According to DFT-PBEsol, VWO$_5$ in Amm2 (fixed RuWO$_5$ cell) (remark: without LO-TO splitting) has a highest-frequency Γ mode without LO–TO splitting of 719 cm-1.

According to DFT-PBEsol, Co$_3$Al$_2$Ge$_2$ in Immm (+1% (100) biaxial strain) (remark: without LO-TO splitting) has a highest-frequency Γ mode without LO–TO splitting of 373 cm-1.

At the DFT-r2SCAN level, SrAuBi in P$\bar{6}$m2 (remark: without LO-TO splitting) shows a highest-frequency Γ mode without LO–TO splitting of 127 cm-1.

According to DFT-r2SCAN, YbPd$_2$Si$_2$ in I4/mmm (fixed YbNi$_2$Si$_2$ cell) (remark: without LO-TO splitting) has a highest-frequency Γ mode without LO–TO splitting of 586 cm-1.

According to DFT-r2SCAN, ordered Ge$_{0.5}$Si$_{0.5}$C in R3m (under 10 GPa) (remark: without LO-TO splitting) has a highest-frequency Γ mode without LO–TO splitting of 955 cm-1.

At the DFT-HSE06 level, Cs$_2$Sn$_2$Cl$_5$I in Amm2 (-2% (001) biaxial strain) (remark: without LO-TO splitting) shows a highest-frequency Γ mode without LO–TO splitting of 250 cm-1.

According to SevenNet-0 (machine-learned potential), potassium hexafluoroiridate(V) in R$\bar{3}$m (remark: without LO-TO splitting) has a highest-frequency Γ mode without LO–TO splitting of 608 cm-1.

According to DFT-r2SCAN, Pb$_2$CdSnTe$_4$ in P4mm (-0.8% (110) biaxial strain) (remark: without LO-TO splitting) has a highest-frequency Γ mode without LO–TO splitting of 123 cm-1.

According to SevenNet-l3i5+D3(BJ) (machine-learned potential), LaHBrI in R3m (under 2 GPa) (remark: without LO-TO splitting) has a highest-frequency Γ mode without LO–TO splitting of 1087 cm-1.

According to DFT-r2SCAN, WPt$_2$Cu in P4/mmm ((100) biaxial strain, ε$_∥$ = +1.5%, ε$_⊥$ = 0) (remark: without LO-TO splitting) has a highest-frequency Γ mode without LO–TO splitting of 193 cm-1.

At the DFT-r2SCAN level, Ag$_5$BiF$_8$ in C2/m (fixed Ag$_5$InF$_8$ cell) (remark: without LO-TO splitting) shows a highest-frequency Γ mode without LO–TO splitting of 409 cm-1.

According to DFT-r2SCAN, cadmium sulphide in P6$_3$mc (remark: without LO-TO splitting) has a highest-frequency Γ mode without LO–TO splitting of 296 cm-1. As measured, CdS (F-43m) has a highest zone-centre phonon of 246 cm⁻¹ (film, 4.1 nm, 100 K, in situ resonant Raman).

At the DFT-PBEsol level, BaPt$_2$Zn$_2$ in I4/mmm (under 2 GPa) (remark: without LO-TO splitting) shows a highest-frequency Γ mode without LO–TO splitting of 180 cm-1.

According to PET-OMat-S (machine-learned potential), Pt$_5$SnSb in P4/mmm (remark: without LO-TO splitting) has a highest-frequency Γ mode without LO–TO splitting of 193 cm-1.

At the HSE06+D3 level, HgAlSBr in P3m1 (remark: without LO-TO splitting) shows a highest-frequency Γ mode without LO–TO splitting of 517 cm-1.

At the MACE-MPA-0 (machine-learned potential) level, the potassium silver iridium chloride K2AgIrCl6 in P-3m1 (remark: without LO-TO splitting) shows a highest-frequency Γ mode without LO–TO splitting of 300 cm-1.

At the DFT-HSE06 level, Pb$_4$GeSe$_3$Te$_2$ in R3m (fixed Pb$_4$SnSe$_3$Te$_2$ cell) (remark: doubtful: the cells may differ in a second way, such as a distortion that only some of them made, so their differences needn't come from the stated change; without LO-TO splitting) shows a highest-frequency Γ mode without LO–TO splitting of 153 cm-1.

At the rVV10 level, Sn2S2SeTe in P3m1 (on the lattice of Ti2S2SeTe) (remark: without LO-TO splitting) shows a highest-frequency Γ mode without LO–TO splitting of 340 cm-1.

At the rev-vdW-DF2 level, 2H-TaS2 in P63/mmc (-1.5% biaxial strain in the (0001) plane) (remark: without LO-TO splitting) shows a highest-frequency Γ mode without LO–TO splitting of 403 cm-1. In experiments on unstrained TaS2 (2H, P63/mmc), the highest zone-centre phonon is 404 cm⁻¹ (single crystal, 300 K, Raman spectroscopy).

At the MACE-MPA-0 (machine-learned potential) level, ZrVRu2 in Fm-3m (remark: without LO-TO splitting) shows a highest-frequency Γ mode without LO–TO splitting of 225 cm-1.

At the SevenNet-0 (machine-learned potential) level, FeNiSi$_8$ in Cmmm (remark: without LO-TO splitting) shows a highest-frequency Γ mode without LO–TO splitting of 375 cm-1.

According to DFT (LDA), tetragonal stannous oxide (-3% [110] uniaxial strain) (remark: without LO-TO splitting) has a highest-frequency Γ mode without LO–TO splitting of 535 cm-1.

According to r²SCAN+rVV10, Sn$_2$Ge$_2$SSe$_3$ in Pm (+1% (001) biaxial strain) (remark: without LO-TO splitting) has a highest-frequency Γ mode without LO–TO splitting of 260 cm-1.

At the PBE0 level, ScSeH in P$\bar{6}$m2 (remark: without LO-TO splitting) shows a highest-frequency Γ mode without LO–TO splitting of 1052 cm-1.